Calculated properties

According to DFT-PBEsol, BaSe2S(100) (#113) (10.6 Å slab) has an ionization potential of 5.00 eV.

At the DFT (LDA) level, YBiNb2O8 (#82) shows an energy of mixing from BiNbO4 and YNbO4 in the I41/a structure of 4.358 meV/atom.

At the DFT-r2SCAN level, the (001) surface of CaSe2O5 (C2/c) (5.4 Å film) shows a computed band gap of 4.21 eV.

At the optPBE-vdW level, the (11-20) surface of AgMnSe2 (R3m) (7.3 Å film) (remark: not the ground state; doubtful: it includes the strain energy of another functional's geometry) shows a surface energy of 0.40 J/m².

According to rigid-ion Morse (force field), SrZnO2 (#166) (remark: doubtful: it relaxed to a cell whose proportions differ from the given one's by over 8%) has a lowest optical phonon at the zone centre (negative if imaginary) of -81.82 cm⁻¹.

At the DFT-HSE06 level, Rb2TaF2Br4(110) (#12) (11.9 Å slab) shows a work function of 3.81 eV.

At the DFT-r2SCAN level, Zr2WSi2 (#127) shows a density of states within about 0.4 eV of the Fermi level of 0.344 states/eV per atom, an elastic constant C13 of 114.2 GPa, an elastic constant C33 of 260.1 GPa, an elastic constant C44 of 144.5 GPa, a Poisson's ratio (Hill average) of 0.235 and a longitudinal speed of sound in a polycrystal of 6.381 km/s.

At the DFT-PBEsol level, FrLuSe2 (#166) (remark: without LO-TO splitting) shows a top optical phonon of 167 cm⁻¹.

According to DFT-r2SCAN, Cu2SiS3 (#44) has a computed smallest direct gap of 0.445 eV. Experimentally, Cu2SiS3 (Cc) has a band gap of 2.56 eV (powder).

At the r²SCAN+rVV10 level, Ge2ZrSnS2Se6 (P1) (remark: doubtful: the cell and its end members may not have kept one structure) shows an energy of mixing from GeSnSSe3 and GeZrSSe3 in the Cm structure of 12.22 meV/atom.

At the vdW-DF-C09 level, WFePt2(100) (#139) (3.8 Å slab) shows a net moment of 0.65 μB per atom.

According to DFT-r2SCAN, CaGa2SnO6 (#148) has a highest zone-centre vibration of the computed cell of 615.6 cm⁻¹.

At the MS-PBEl level, the (110) surface of LaYAgAl (F-43m) (10.4 Å film) (remark: doubtful: it includes the strain energy of another functional's geometry) shows a surface energy of 0.88 J/m².

According to HISS, a slab model of the (001) surface of Y6Ru5Ag (~7 Å thick ({110} of the parent cubic lattice), outermost Ru replaced by Rh) has a work function of 3.44 eV.

At the DFT-HSE06 level, a neutral Zn-site vacancy in Zn3Ga5 (#166) (32-atom supercell) (remark: doubtful) shows a density of states within about 0.4 eV of the Fermi level of 0.329 states/eV per atom.

At the r²SCAN+D3(BJ)-ATM level, the (11-20) surface of TiMo3Ga2C2 (P3m1) (7.6 Å film) shows a work function of 3.86 eV.

According to DFT-r2SCAN, stannite Cu2ZnGeS4 (#121) has a computed widest gap near the Fermi level of 0.777 eV and a computed gap between filled and empty levels of 0.777 eV. Measurements on it find a band gap of 2.25 eV (stannite, 300 K, direct).

At the HISS level, Ir on the Rh site in a sheet of RhSbS3 (site fraction 1/8) shows an ionization potential of 5.88 eV.

At the DFT-PBEsol level, Cd on the Na site (site 1 of 2) in Na2NiGaF7 (#74) (site fraction 1/8) (remark: not the ground state; doubtful: the moment doesn't fit the electron count, so bands are partly filled on this k-mesh) shows a net spin moment of the cell of 7.111 μB and a largest spin moment on one atom of 1.537 μB.

At the r²SCAN+SOC level, the neutral Au self-interstitial in LaAu9Zn3 (#2) (26-atom supercell) shows a density of states within about 0.4 eV of the Fermi level of 0.326 states/eV per atom.

At the DFT (LDA) level, Mn3Co5Ni2(110) (#123) (3.4 Å slab) (remark: not the ground state) shows a density of states within about 0.2 eV of the Fermi level of 1.293 states/eV per atom, a spin polarisation near the Fermi level of -44.78 % and a largest spin moment on one atom of 3.669 μB.

According to r²SCAN-L, Al substituting for Si in Co3Si (P63/mmc) (1 in 6) has a density of states within about 0.4 eV of the Fermi level of 1.191 states/eV per atom, a spin polarisation near the Fermi level of -62.67 %, a net spin moment of the cell of 20.67 μB and a largest spin moment on one atom of 1.222 μB.

At the DFT-r2SCAN level, a neutral Ge-site vacancy (site 2 of 5) in Ge5Si2C (#8) (32-atom supercell) shows a mean outward shift of the defect site's first shell of neighbours of -0.286 Å and a largest shift of a host atom of 0.418 Å.

According to DFT (LDA), NbMo6(0001) (#166) (6.4 Å slab) has a work function of 3.70 eV.